Simulation summary

Compound & Symmetry & Case & observed & Method & Volume [Å³/atom] \\
\hline
cubic CaRuO3 & Pm-3m & - & CaRuO3 (Pnma): volume = 11.29 Å³/atom (diffraction) & GGA-PBE & 12.0 \\
proustite (Ag$_3$AsS$_3$) & - & - & volume = 20.98 Å³/atom (diffraction) & PET-MAD-S 1.6 (machine-learned potential) & 21.8 \\
PtCo2Pd5 & Pm & - & - & EAM (force field) & 13.9 \\
Mo$_3$P & I-42m, tetragonal & - & volume = 14.46 Å³/atom (173 K, diffraction) & PET-OMat-S (machine-learned potential) & 14.6 \\
Mg$_2$STe & P-4m2, tetragonal & - & - & LDA+U & 26.7 \\
Ag3Cu2NiSn2 & Amm2 & -2.25% biaxial strain in the (010) plane & - & optB88-vdW & 17.0 \\
YGa3 & Pm-3m & - & - & DFT-LDA & 18.0 \\
B2 RuAl & Pm-3m & - & volume = 13.39 Å³/atom (diffraction) & GGA-PBEsol & 13.2 \\